With PBE, we obtain for Mn₉Cr₃Pr₂P₇ in P6̄, #174 a formation enthalpy of -0.6 eV per atom.
With HSEsol, we obtain for cesium lithium chromate (CsLiCrO₄) in F4̄3m, #216 (biaxially strained by +3% in the (111) plane, cell otherwise fixed) a calculated lowest direct band-gap energy E_dir of 4.147 eV.
With CHGNet 0.3.0 (machine-learned potential), we obtain for MoNb₃O₆ in R3, #146 ((0001)-plane biaxial strain: +1%) a volume of 12 Å^3/atom.
With PBE, we obtain for Ti₂P₄Te in P6̄m2, #187 an average DOS within approximately ±0.2 eV of the Fermi level of 0.493 states/eV per atom.
With PBE, we obtain for copper(II) oxide (CuO) in P6₃/mmc, #194 (P = 4.5 GPa) (remark: doubtful) an average DOS within approximately ±0.4 eV of the Fermi level of 0.940 states/eV per atom.
Calculations on a 2D slab of In₂Sb₄Te₉ with HSEsol yield an E_vac − E_CBM of 4.8 eV.
Calculations on Nb₅TaSb₆ in Cm, #8 with PET-MAD-S 1.6 (machine-learned potential) yield a lowest optical-branch frequency at the BZ center (negative for an imaginary mode) of 59.58 cm⁻¹.
Calculations on lithium calcium silicate (Li₂CaSiO₄) in I4̄2m, #121 (P = 5 GPa) with PBEsol yield a lattice constant a of 4.981 angstrom, a c of 6.248 angstrom, a density of 3.129 g/cc, a mean nearest-neighbor separation of 1.798 angstrom, a shortest O–neighbor distance in the first coordination shell of 1.640 angstrom and a longest O–neighbour distance in the first coordination sphere of 1.640 angstrom. Experimentally, Li2CaSiO4 (I-42m) at ambient pressure has a = 5.047, c = 6.486 Å (diffraction).
With r2SCAN, we obtain for MoCrC₂ in P4/mmm, #123 a volume of 10 Å^3/atom.
Calculations on MoOS in P4/nmm, #129 (at the lattice parameters of ZrOS) with HSE06+D3(BJ) yield a calculated band gap Eg of 0.0 eV.
Calculations on GeBiSb₃S₇ in P3m1, #156 (P = 0.5 GPa) with LDA yield a volume of 22 Å^3/atom.
Calculations on BiSbSe₃ in Pnma, #62 (-1% [010] uniaxial strain) with PBE+D3(BJ) yield a lattice constant a of 11.61 angstrom, a lattice parameter b of 4.012 angstrom, a c of 11.50 angstrom, a density of 7.040 g/cc, a mean nearest-neighbor separation of 2.739 angstrom and a shortest Sb–neighbor distance in the first coordination shell of 2.648 angstrom.
With PBE, we obtain for Al₄P₃Sb in Amm2, #38 a shear sound speed (polycrystalline) of 3.742 km s⁻¹ and a Debye temperature from elastic wave velocities of 435.4 K.
Calculations on Ga₁₂Gd₄Mg in Im3̄m, #229 with PBE+U yield a magnetization M of 0.0 μ_B/atom.
With PBEsol, we obtain for Sn₂AuFe₉ in Cmmm, #65 a density of 9.984 g/cc, a mean nearest-neighbor separation of 2.618 angstrom, a lattice constant a of 5.273 angstrom, a lattice parameter b of 15.82 angstrom, a c of 3.736 angstrom and an average distance from the Au site to its 12 nearest neighbors of 2.626 angstrom.
Calculations on Pd₉Cr₂Hf in I4/mmm, #139 with PBE yield a highest spin moment of any atom of 3.120 μB.
Calculations on Sn₄S₅Se₃ in R3m, #160 (ε = -2.25% along [11̄00], all other strain components zero) with PBEsol (remark: doubtful) yield a hole effective mass mh* harmonically averaged over directions of 0.623 m₀.
Calculations on gallium tantalate (GaTaO₄) in Cmc2₁, #36 with HSE06@PBE yield a calculated lowest direct band-gap energy E_dir of 3.934 eV.
With PBEsol, we obtain for half-Heusler FeTaSb ((001)-plane biaxial strain: -1%) (remark: without LO-TO splitting) an ω_max(Γ) of 285 cm⁻¹.
With PBEsol, we obtain for ScLaB₂Se₆ in R3̄, #148 a formation enthalpy of -0.8 eV per atom.
Calculations on TaSnBa₂O₆ in P4/mmm, #123 with PBE yield an average DOS within approximately ±0.2 eV of the Fermi level of 0.097 states/eV per atom.
Calculations on wurtzite indium(III) antimonide with SevenNet-0 (machine-learned potential) yield a volume of 37 Å^3/atom. Experimentally, InSb (F-43m) has a volume of 33.85 Å³/atom (diffraction).
Calculations on AlGaN₂ in P3m1, #156 ((0001)-plane biaxial strain: -0.5%) with PBE yield a relative change in the (0001) interplanar spacing of 0.237 %.
With r2SCAN, we obtain for VNbO₅ in Cm, #8 (+2.25% shear deformation between [010] and [100]) a conduction-band effective mass of 1.48 m₀.
Calculations on ruthenium diselenide (RuSe₂) in Pnnm, #58 with HSEsol yield a calculated band gap Eg of 1.3 eV. Measurements on RuSe2 (pyrite, Pa-3) find an optical gap of 1.0 eV (polycrystal).
Calculations on InCoNi₂Sb in P3m1, #156 with PBEsol yield a volume of 15 Å^3/atom.
With PBE+D4, we obtain for simple cubic selenium in Pm3̄m, #221 (P = 4 GPa) a volume of 21 Å^3/atom. Experimentally, Se (P21/c) at ambient pressure has a volume of 29.81 Å³/atom (299 K, diffraction).
Calculations on InSbSeTe₂ in Imm2, #44 ((001)-plane biaxial strain: -1.2%) with PBEsol yield a calculated band gap Eg of 0.0 eV.
With LDA, we obtain for a 2D slab of NbCrS₄ (at the lattice parameters of CrNbSe₄) a work function of 5.8 eV.
With LDA, we obtain for B₃PAsSb in P3m1, #156 a conduction-band effective mass of 0.32 m₀.
With HSE06@PBE, we obtain for InCsO₂ in P6₃/mmc, #194 a calculated lowest direct band-gap energy E_dir of 3.592 eV.
With PBEsol, we obtain for NaAgBr₂ in R3̄m, #166 (at the lattice parameters of AgNaCl₂) a static dielectric constant κ of 7.